First-principles data

formula, symmetry, case, expt., theory, volume [Å3/atom]
YSc4In3N8, Pm, -1% biaxial strain in the (001) plane, -, DFT (PBEsol), 11.9
ZnMgO2, R-3m, "(0001) biaxial strain, ε = -4.5%", -, rev-vdW-DF2, 9.3
Al2CuNi, Imm2, -, -, DFT (PBEsol), 12.6
ZrHf3C2N2, I4/mmm, "(001) biaxial strain, ε = -1.5%", -, SevenNet-0 (machine-learned potential), 12.0
AlN, P-6m2, -, AlN (P63mc): volume 10.43 Å³/atom (diffraction), PET-MAD-S 1.6+D3(BJ) (machine-learned potential), 8.5
Sn5SeTe4, I4/mmm, -, -, rev-vdW-DF2, 32.6
Cu3Ca3SbPAs, P-6, -, -, MACE-MPA-0 (machine-learned potential), 19.9
MnCrTe2, Pnnm, -, -, DFT (LDA), 18.9
Mo3WSeTe7, Pm, -, -, r²SCAN+D3(BJ), 25.2
ZrS2, P63/mmc, -, -, PBE+D3(BJ), 21.6
AlLaO3, Imma, -, AlLaO3 (Pm-3m): volume 11.08 Å³/atom (diffraction), DFT (PBEsol), 10.8
SnBaK2O4, C2/m, "(100) biaxial strain, ε = +1.2%", -, SevenNet-l3i5+D3(BJ) (machine-learned potential), 17.7
Sn2Ti, I4/mcm, -, -, PET-OMat-S (machine-learned potential), 22.8
wurtzite AlAs, -, -2.4% strain applied along the [11-20] axis, unstrained AlAs (F-43m): volume 22.67 Å³/atom (diffraction), r²SCAN+D4, 22.4
W3S5Se, Cm, -, -, PET-OMat-S+D3(BJ) (machine-learned potential), 18.1
In3Sc2Y3N8, Cm, "(010) biaxial strain, ε = +1%", -, DFT (r2SCAN), 13.3
BiTe, R-3m, -, BiTe (P-3m1): volume 33.94 Å³/atom (diffraction), PBE+D3(BJ), 32.0
Zr2Sr3S4Te3, I4mm, -, -, DFT (PBE), 31.0
ZrPbO3, Amm2, -, volume 14.36 Å³/atom (diffraction), PET-MAD-S 1.6 (machine-learned potential), 14.6
rutile SnO2, P42/mnm, -, volume 11.91 Å³/atom (diffraction), DFT (PBE), 12.6
rock salt AgCl, Fm-3m, "(110) biaxial strain, ε = +1.5%", unstrained AgCl (Fm-3m): volume 21.33 Å³/atom (diffraction), PET-OMAD-S (machine-learned potential), 20.3
SC16 GaAs, -, under an applied pressure of 1 GPa, GaAs (F-43m) at ambient pressure: volume 22.59 Å³/atom (diffraction), DFT (PBEsol), 20.5
AlGaIn2Se6, Cm, -, -, DFT (PBEsol), 24.2
Pt3Rh3Hf2B2, P4mm, -, -, DFT (PBE), 14.8
HgBr, I4/mmm, +0.8% strain applied along the [100] axis, unstrained HgBr (I4/mmm): volume 30.00 Å³/atom (diffraction), rev-vdW-DF2, 30.6
GaIn2PSb2, P3m1, -, -, PBE+D3(BJ), 29.5
Al3Ga4P7, R3m, -, -, PET-OMat-S (machine-learned potential), 20.9
WNbSe4, P-6m2, -, -, r²SCAN+rVV10, 21.4
bcc Ta, -, -, volume 18.01 Å³/atom (diffraction), DFT (PBEsol), 17.7
Ni2Co2RuSi10, R3m, -1.5% strain applied along the [1-100] axis, -, PET-OMat-S (machine-learned potential), 13.4
MoSSe, P-3m1, -, -, PET-OMAD-S+D3(BJ) (machine-learned potential), 17.4
MgO, P42/mnm, -, "MgO (Fm-3m): volume 9.34 Å³/atom (296 K, diffraction)", PET-OMat-S (machine-learned potential), 12.8